ThRh2Si (Cmcm, #63); DFT (r2SCAN); magnetic moment: 0.00 μB per atom
LiMgPt2 (P4/mmm, #123), no spin; DFT (r2SCAN); compression modulus: 126 GPa
Ba2MnO4F2·H2O (P-42_1m, #113), u: 11.0, double counting: following, kelvin: 600; PBEsol+DMFT at 600 K with U = 11 eV; magnetic-ion contribution to the states at the poorer edge of the DMFT gap (0 if there is no gap or a wide band sets it): 0.0 %
CeNi5Sn3 (Cmcm, #63); DFT (r2SCAN); magnetic moment: 0.00 μB per atom
Ta2OsPtSn2 (P-4m2), no spin; DFT (r2SCAN); compression modulus: 189 GPa
Sc2Be2C2S (R-3m, #166); DFT (r2SCAN); ΔEf: -0.98 eV per atom
TaRh3H (Pm-3m); DFT-PBE; volume: 12.2 Å^3/atom
K2ZnTe2 (Ibam, #72); DFT (r2SCAN); calculated bandgap energy: 2.39 eV; vs lab value: band gap 3.0 eV (powder, optical)
Si2B2O7 (C2, #5); DFT-PBE; ΔEf: -2.58 eV per atom
Lu3AlO6 (R-3, #148); r²SCANh; volume: 12.3 Å^3/atom
LaCu2BS4 (Ama2, #40); DFT (r2SCAN); decomposition energy ΔEd (compound minus competing phases): 19 meV atom⁻¹
LaMnSn2 (P4/nmm, #129); DFT (r2SCAN); volume: 26.7 Å^3/atom
MgSeO4 (Pnma); DFT (r2SCAN); magnetic moment: 0.00 μB per atom
CsCuH4 (I4/mcm); DFT (r2SCAN); magnetic moment: 0.00 μB per atom
BaTi2Se4 (P-1, #2); DFT (r2SCAN); crystallographic density Dx: 4.91 g/cm^3; decomposition energy ΔEd (compound minus competing phases): 29 meV atom⁻¹; cohesion energy: 4.71 eV per atom; density of states at the Fermi level: 0.25 per eV per atom
lanthanum cobalt oxyphosphide (LaCoPO) (P4/nmm, #129); DFT (r2SCAN); crystallographic density Dx: 6.22 g/cm^3; decomposition energy ΔEd (compound minus competing phases): -55 meV atom⁻¹; cohesion energy: 5.82 eV per atom; density of states at the Fermi level: 0.22 per eV per atom
Hf3Os2Pt7 (P4/mmm, #123); DFT (r2SCAN); magnetic moment: 0.00 μB per atom
BiZrF7 (Cmcm, #63); DFT (r2SCAN); calculated bandgap energy: 5.54 eV
Na7Re2N7 (P-1), no spin; DFT (r2SCAN); calculated minimum direct energy gap: 1.97 eV
Rb4Mn3F11 (Cmmm, #65); r²SCAN+U; magnetic moment: 0.00 μB per atom
Mn2FeCrO6 (R3); DFT (r2SCAN); magnetic moment: 0.60 μB per atom
NaIn4Br5 (Immm, #71), gap: HSE06, wavelength: 589, thickness: 500; an independent-particle absorption spectrum (r²SCAN+rVV10, shifted to HSE06's gap); calculated absorption onset offset E_onset − Eg: 0.71 eV; index of refraction n for 589 nm light: 2.95; birefringence (λ = 589 nm): 0.312
barium pyrosulfate (BaS2O7) (P-1, #2), gap: HSE06, wavelength: 589, thickness: 500; r²SCAN with independent particles and HSE06's gap; polarization anisotropy of the absorption onset: 0.21 eV; α(589 nm): 0.00 per μm; high-frequency dielectric constant ε∞ in the independent-particle approximation: 2.29; V-number: 72.8
Ca5Pb9MnSi9O33 (P-6); DFT (r2SCAN); ΔEf: -2.58 eV per atom
Y2Pt2Cu15 (C2/m, #12); DFT (r2SCAN); ΔEf: -0.25 eV per atom
UO3 (P212121); hybrid DFT (HSE06); calculated bandgap energy: 3.77 eV; vs lab value: UO3 (Pm-3m): band gap 2.17 eV (experimental value quoted from Idriss)
cubic perovskite strontium metasilicate; DFT (r2SCAN); crystallographic density Dx: 5.59 g/cm^3; decomposition energy ΔEd (compound minus competing phases): 287 meV atom⁻¹; vs lab value: SrSiO3 (hexagonal SrSiO3): density 3.65 g/cm³ (single crystal)
LiVS2 (P-3m1); DFT-PBE; ΔEf: -1.12 eV per atom
Ti2Ta6O11 (P-3m1); DFT-PBE; ΔEf: -2.39 eV per atom
V2SeBr2 (P-3m1); r²SCAN+rVV10; largest atom-resolved magnetic moment: 2.52 μ_B; net magnetization: 0.00 T; min(E_non-FM) − EFM: -84.9 meV per magnetic atom
KCu3O4 (P4/mmm, #123); r²SCANh; volume: 14.4 Å^3/atom
TlCuSe (Pnma, #62); DFT (r2SCAN); magnetic moment: 0.00 μB per atom